Simulation summary

hybrid DFT (HSE06) predicts that orthorhombic CaIn₂Cl₄ (Pbam) has a theoretical E_g^dir of 2.98 eV.

When SrZn2P2 (P-3m1) is measured, the smallest direct gap is 1.89 eV (powder, diffuse reflectance). DFT (r2SCAN) gives trigonal SrZn₂P₂ (P-3m1) a theoretical E_g^dir of 1.26 eV.

hybrid DFT (HSE06) gives orthorhombic SrB₂O₄ (Pbcn) a theoretical E_g^dir of 6.93 eV and a theoretical band gap including spin-orbit coupling of 6.83 eV.

r²SCAN+rVV10 predicts that cubic Na₂TlBi (Fm-3m) has a theoretical E_g^dir of 0.42 eV.

hybrid DFT (HSE06) gives triclinic CaZrGeO₅ (P-1) a theoretical E_g^dir of 5.69 eV, a density ρ of 4.42 g/cm3 and an E_compound − E_competing phases of 5 meV per atom.

hybrid DFT (HSE06) gives monoclinic ordered AgIn₀.₅Ga₀.₅TeSe (C2) a theoretical E_g^dir of 1.15 eV.

hybrid DFT (HSE06) predicts that orthorhombic Rb₂LiNbSe₄ (Fddd) has a theoretical E_g^dir of 2.52 eV and a theoretical band gap including spin-orbit coupling of 2.44 eV.

hybrid DFT (HSE06) predicts that monoclinic Li₃Co₃Ti₆O₁₆ (P2₁) has a theoretical E_g^dir of 1.14 eV.